First-principles data

r2SCAN gives Ga2MgSiN4 (Pmn2_1) a volume per atom of 11.0 A^3/atom.
r2SCAN gives MoNb3PbRbO12 (R3m) a density of 5.63 g/cc, a ΔE vs. competing phases of 93 meV/atom and an energy of cohesion of 5.94 eV/atom.
r2SCAN+rVV10 predicts that SnMg2Te4 (I-4) has a shear modulus μ of 14 GPa and an E-modulus of 35 GPa.
r2SCAN predicts that BiSbS3 (R3m) has a density of 5.38 g/cc, a ΔE vs. competing phases of 59 meV/atom and an energy of cohesion of 3.04 eV/atom.
r2SCAN+rVV10 gives Al2Ga2Hg (R-3m) a degree of current spin polarization (negative when minority-spin dominated) of 0.00 %, an rms Fermi velocity of 12.26 10⁵ m/s, a minimum directional plasma frequency of 7.41 eV, a resistivity–mean free path product of 8.3 10⁻¹⁶ Ω m², a best-axis ρλ product of 7.4 10⁻¹⁶ Ω m² and a ρλ along the worst axis of 11.0 10⁻¹⁶ Ω m².
Boltzmann equation in PET-MAD, on a structure that the potential relaxed and DFT didn't gives CaHgO2 (R-3m) (temperature: 300, grain: 20) a coherence fraction κC/κL at 300 K (MLIP, BTE) of 1.22 %, a relative weight of the four-phonon channel in the scattering of phonons that carry heat, from MLIP-based Boltzmann transport at 300 K of 6.6 %, a Λ50 at 300 K (phonon BTE, MLIP) of 36.6 nm, an a-axis lattice thermal conductivity at 300 K (BTE, machine-learned potential) of 12.05 W/m·K, a MLIP-based phonon thermal conductivity in the b direction at 300 K from Boltzmann transport theory of 12.05 W/m·K and a lattice thermal conductivity along the c axis at 300 K (BTE, MLIP) of 16.57 W/m·K.
r2SCAN gives SnCu2Mg (P6_3/mmc) a bulk modulus B0 of 89 GPa.
r2SCAN gives TlGe2Te3 (Imm2) a density of 6.79 g/cc, a ΔE vs. competing phases of 88 meV/atom, an energy of cohesion of 2.85 eV/atom and a DOS at EF of 0.18 per eV per atom.
rev-vdW-DF2 gives FeMoGe (F-43m) a formation energy of -0.20 eV/atom.
HSE06 predicts that TiGeO4 (I-4) has a calculated E_gap of 6.18 eV.
Boltzmann equation in PET-MAD, on a structure that the potential relaxed and DFT didn't predicts that K4MgP14 (P2/c) (temperature: 300) has a phonon ⟨Γ/ω⟩ at 300 K (MLIP, BTE) of 13.00 %.
Boltzmann equation in r2SCAN gives yttrium disilicate (P2_1/m) a r2SCAN BTE coherent share of κ_lat at 300 K of 4.64 %, a max-to-min anisotropy ratio of the phonon thermal conductivity at 300 K from r²SCAN BTE calculations of 1.15, a lowest principal lattice thermal conductivity at 300 K from the phonon Boltzmann equation with r2SCAN force constants of 6.99 W/m·K, an average phonon broadening relative to mode frequency at 300 K from the BTE with the r2SCAN functional of 1.53 % and an average κL (r2SCAN, 300 K) of 7.4 W/m·K. As measured, Y2Si2O7 (C2/m) has a thermal conductivity of 6.3 W/(m K) (polycrystal, 295 K, steady-state thermoreflectance).
r2SCAN gives MgSc6B8N3 (P-3m1) a magnetization M of 0.00 μB/atom.
HSE06 predicts that Cd2Sc3SbS8 (R-3m) has a magnetization M of 0.00 μB/atom.
HSE06 predicts that beryllium silicate (Pc) has a calculated E_gap of 7.98 eV. As measured, Be2SiO4 (R-3) has a band gap of 8.5 eV (single crystal, 300 K, estimate from VUV reflection and luminescence excitation spectra).
rev-vdW-DF2 gives Ta4BeTe4 (Pbam) a volume per atom of 25.2 A^3/atom.
r2SCAN+rVV10 gives titanium nitride bromide (P4/nmm) a magnetization M of 0.00 μB/atom.
r2SCAN+U gives V2SiB2O10 (C2) a bulk modulus B0 of 23 GPa.
HSE06 predicts that NiRaO3 (R-3m) has a calculated E_gap of 1.60 eV.
r2SCAN+rVV10 gives HfLu2S5 (C2/m) a volume per atom of 23.8 A^3/atom.
r2SCAN with independent particles and r2SCANh's gap, where absorption reaches 1 per μm predicts that calcium peroxide (I4/mmm) (gap: own, wavelength: 589, thickness: 500) has a threshold energy hν for an absorption coefficient of 1 per micron of 4.90 eV.
r2SCAN+rVV10 predicts that NbTi2O (Cmmm) has a density of 6.24 g/cc, a ΔE vs. competing phases of 63 meV/atom, an energy of cohesion of 6.33 eV/atom and a DOS at EF of 0.45 per eV per atom.
r2SCAN gives Ni2CrWO8 (Amm2) a magnetization M of 0.00 μB/atom.
r2SCAN+U gives Ta6Ti2O11 (P-3m1) a bulk modulus B0 of 208 GPa.
r2SCAN predicts that Ta2Zn4O9 (P-3c1) has a density of 7.77 g/cc, a ΔE vs. competing phases of 31 meV/atom and an energy of cohesion of 5.46 eV/atom.
r2SCAN gives WMg2BaN4 (P3_121) a bulk modulus B0 of 111 GPa.
strained cells' stresses (r2SCAN) predicts that Na2AuP (C2/c) has a longitudinal elastic stiffness given to AMSET of 48 GPa.
r2SCAN predicts that Al5LiS8 (P-4) has a magnetization M of 0.00 μB/atom.
r2SCAN with spin-orbit coupling, by independent particles and with the shift to HSE06's gap, where absorption reaches 1 per μm predicts that Al6Au5HgMg11LiO24 (P-1) (gap: HSE06, wavelength: 589, thickness: 500) (remark: by direct transitions alone, 0.26 eV above the indirect gap) has a photon energy at which the absorption coefficient reaches 1 μm⁻¹ with spin-orbit coupling of 2.26 eV.
r2SCAN+rVV10 with independent particles and HSE06's gap, where absorption reaches 1 per μm gives Zn7Al2O14H14Br6F4 (P-1) (remark: by direct transitions alone, 0.06 eV above the indirect gap) a threshold energy hν for an absorption coefficient of 1 per micron of 2.86 eV.
r2SCAN gives the VBaCsO4(210) surface (Pnma) a surface energy γ of 0.42 J/m².
r2SCAN predicts that the Ti6Ge2N9(0001) surface (P-3m1) has a WF of 5.32 eV.